Calculations on TiFeCoSi (space group P4222) with PBEsol yield an a-axis lattice constant of 5.684 Å, a c-axis lattice parameter of 5.639 Å, a density of 6.954 g cm⁻³ and an average nearest-neighbor distance of 2.421 Å.

Calculations on ErSeI (space group Pmmn, No. 59) (under biaxial strain of -0.5% in the (001) plane) with rVV10 (remark: not the ground state) yield an a-axis lattice constant of 4.202 Å, a b lattice parameter of 5.642 Å, a c-axis lattice parameter of 8.739 Å, a density of 5.981 g cm⁻³, an average nearest-neighbor distance of 2.907 Å and a shortest bond length from I to its first coordination sphere of 3.049 Å.

Calculations on ZnB2C8N8 (space group P-3m1, No. 164) with rev-vdW-DF2 yield an a-axis lattice constant of 7.501 Å, a c-axis lattice parameter of 5.900 Å, a density of 1.705 g cm⁻³ and an average nearest-neighbor distance of 1.255 Å.

With r2SCAN, we obtain for Zn3Hg2S4Te (space group Imm2, No. 44) (under biaxial strain of -0.8% in the (001) plane) an a-axis lattice constant of 3.997 Å, a b lattice parameter of 4.036 Å, a c-axis lattice parameter of 29.16 Å, a density of 6.023 g cm⁻³, an average nearest-neighbor distance of 2.425 Å and a shortest bond length from Te to its first coordination sphere of 2.590 Å.

Calculations on Li2NiBr5 (space group Cm, No. 8) (under biaxial strain of -0.8% in the (010) plane) with PBEsol yield an a-axis lattice constant of 9.912 Å, a b lattice parameter of 8.850 Å, a c-axis lattice parameter of 5.216 Å, a density of 4.028 g cm⁻³, an average nearest-neighbor distance of 2.440 Å and a shortest bond length from Li to its first coordination sphere of 2.596 Å.

Calculations on BaCaSr2Zn2Bi4 (space group Cm, No. 8) (under biaxial strain of -1.5% in the (001) plane) with r2SCAN yield an a-axis lattice constant of 17.50 Å, a b lattice parameter of 4.704 Å, a c-axis lattice parameter of 8.196 Å, a density of 6.511 g cm⁻³, an average nearest-neighbor distance of 3.028 Å and a shortest bond length from Ca to its first coordination sphere of 3.125 Å.

With r2SCAN, we obtain for Ti3Nb3Ge2Si (space group P-62m) an a-axis lattice constant of 6.840 Å, a c-axis lattice parameter of 3.606 Å, a density of 6.769 g cm⁻³ and an average nearest-neighbor distance of 2.599 Å.

With HSE06, we obtain for RbNiO6I (space group P312, No. 149) (external pressure of 4.5 GPa) an a-axis lattice constant of 4.888 Å, a c-axis lattice parameter of 6.157 Å, a density of 4.785 g cm⁻³, an average nearest-neighbor distance of 1.950 Å, a shortest bond length from Rb to its first coordination sphere of 2.744 Å and a distance from Rb to its farthest first-shell neighbor of 2.744 Å.

With PBEsol, we obtain for Ca2PdZn2 (space group Immm, No. 71) an a-axis lattice constant of 4.559 Å, a b lattice parameter of 5.063 Å, a c-axis lattice parameter of 9.214 Å, a density of 4.955 g cm⁻³ and an average nearest-neighbor distance of 2.763 Å.

With r2SCAN, we obtain for WMoRu2 (space group P4/mmm, No. 123) an a-axis lattice constant of 2.772 Å, a c-axis lattice parameter of 7.653 Å, a density of 13.61 g cm⁻³ and an average nearest-neighbor distance of 2.738 Å.

Calculations on V8Ga4BC3 (space group R3m, No. 160) (under biaxial strain of -1.6% in the (0001) plane) with r2SCAN yield an a-axis lattice constant of 5.729 Å, a c-axis lattice parameter of 19.67 Å, a density of 6.535 g cm⁻³, an average nearest-neighbor distance of 2.177 Å, a shortest bond length from Ga to its first coordination sphere of 2.682 Å and a distance from Ga to its farthest first-shell neighbor of 3.267 Å.

Calculations on TiCoSi (space group Pnma, No. 62) (uniaxial [100] strain of -2%) with r2SCAN yield an a-axis lattice constant of 5.977 Å, a b lattice parameter of 3.713 Å, a c-axis lattice parameter of 6.853 Å, a density of 5.891 g cm⁻³, an average nearest-neighbor distance of 2.370 Å and a shortest bond length from Ti to its first coordination sphere of 2.591 Å. Experimentally, TiCoSi (Pnma) has a = 6.1 Å (powder, Guinier X-ray diffraction, on the paper's own axes).